rVV10 run on Al5N4 in R-3m (remark: without LO-TO splitting) finished: top optical phonon = 782 cm⁻¹
PBEsol+D3(BJ) run on PbSr2O4 in I4/mmm (remark: doubtful: it includes the strain energy of another functional's geometry) finished: energy of formation = -2.1 eV per atom [experiment: PbSr2O4 (Pbam): formation enthalpy -1565 kJ/mol (powder, 298.15 K, isoperibol solution calorimetry in 6M HCl)]
hybrid DFT (HSE06) run on L10 AuCu in P4/mmm, -2.4% uniaxial strain along [001], other dimensions held finished: density of states within about 0.2 eV of the Fermi level = 0.198 states/eV per atom
optPBE-vdW run on Mg2SrH6 in P-31m finished: volume = 13 Å³ per atom
MACE-MPA-0 (machine-learned potential) run on Ni2Mo in C2/c (remark: without LO-TO splitting) finished: top optical phonon = 223 cm⁻¹
DFT (PBEsol) run on Pd7Ga in Fm-3m finished: energy of formation = -0.3 eV per atom
vdW-DF-C09 run on PdTiGeSi in Pmn2_1 (remark: doubtful: it includes the strain energy of another functional's geometry) finished: energy of formation = -0.4 eV per atom
HSEsol run on Zn2MgLa in Amm2 finished: density of states within about 0.2 eV of the Fermi level = 0.348 states/eV per atom, mean Fermi velocity = 4.362 10⁵ m/s
BLYP run on Zr3NbC4 in Cmmm finished: volume = 13 Å³ per atom
DFT (PBEsol) run on Cu2CdHfSe2Te2 in Fmm2, +0.5% biaxial strain in the (001) plane (remark: without LO-TO splitting) finished: top optical phonon = 228 cm⁻¹
DFT (PBEsol) run on Mg2ScSb in P4/mmm finished: lowest optical phonon at the zone centre (negative if imaginary) = 131.6 cm⁻¹, resistivity from phonons at 300 K (in the basal plane) = 18.77 μΩ cm, resistivity from phonons at 300 K (along c) = 22.05 μΩ cm, electron-phonon coupling constant λ = 0.442, electrons' mean free path at 300 K = 6.056 nm
rMS-RPBEl run on Mg5SrSb4 in P-3m1 finished: hole mass (harmonic mean over directions) = 0.217 m_e